r2SCAN gives Ta4Ti3W (P4/mmm, no. 123) a ρ of 12.56 g/cc, a mean nearest-neighbor separation of 2.809 Å, an a-axis length of 3.234 Å, a c-axis lattice parameter of 13.29 Å and a mean distance between the titanium site and the 8 closest atoms of 2.844 Å. PBEsol+D3 predicts that orthorhombic tridymite (silica) (C222_1, no. 20) (+1.8% [001]/[100] shear strain) has a conduction-band effective mass of 0.64 m0. In the lab, SiO2 (amorphous) shows an electron mass of 0.5 m_e (film, tunnelling effective mass, thermally grown thin oxide, Fowler-Nordheim tunnelling). OFR2 gives VRu3 (Pm-3m) a cell volume per atom of 13.4 A^3/atom. PBEsol predicts that ZrIrSi (P-62m, no. 189) has an electronic DOS in a window of about ±0.2 eV centered on the Fermi energy of 0.505 states/eV per atom. PBEsol gives IrCo3 (Imm2, no. 44) (under biaxial strain of +1.6% in the (001) plane, other dimensions fixed) a total magnetic moment per atom of 1.30 μB/atom. r²SCAN+SOC gives C11b niobium disilicide an electronic DOS in a window of about ±0.2 eV centered on the Fermi energy of 0.286 states/eV per atom and an average Fermi velocity of 7.340 10⁵ m/s. PBEsol predicts that BeZn2Te2Se (Cm, no. 8) has an a-axis length of 21.25 Å, a length of lattice vector b of 4.086 Å, a c-axis lattice parameter of 7.058 Å, a ρ of 5.443 g/cc, a mean nearest-neighbor separation of 2.441 Å and a cell angle beta (conventional cell) of 109.3 °. HSE06@PBE predicts that mercury(I) sulfate (P2/c, no. 13) (-1.2% isotropic strain within the (001) plane) has a computed min. direct gap of 4.032 eV. rVV10 predicts that Cs2Sc2Bi2S (I4/mmm) has a cell volume per atom of 35.2 A^3/atom. TASK predicts that InGaS3 (Cmc21) has a computed electronic band gap of 3.04 eV. Experiment gives InGaS3 (P61) a band gap of 2.73 eV (imaging spectroscopic ellipsometry). PET-MAD-S 1.6 (machine-learned potential) gives Sn2Hg2S3Te (R3m, no. 160) (remark: without LO-TO splitting) a top zone-centre optical mode of 264 1/cm. r²SCAN+SOC predicts that Ti2Al2WRu3 (P4mm, no. 99) has a formation energy from the elements of -0.55 eV atom⁻¹. MACE-MPA-0 (machine-learned potential) gives BaAg4Se3 (Cmcm, no. 63) a lowest q = 0 optical phonon frequency ν_opt (minus sign if imaginary) of 19.44 1/cm. EAM (force field) gives FeNiAl2 (P4/mmm) a cell volume per atom of 13.3 A^3/atom. DD-RSH-CAM predicts that CClN (I4mm, no. 107) (P = 4 GPa) has a computed min. direct gap of 8.257 eV. PBEsol gives Cd5Li4 (I4/mmm) (on the lattice of Au5Li4) (remark: doubtful) an electronic DOS in a window of about ±0.2 eV centered on the Fermi energy of 0.285 states/eV per atom.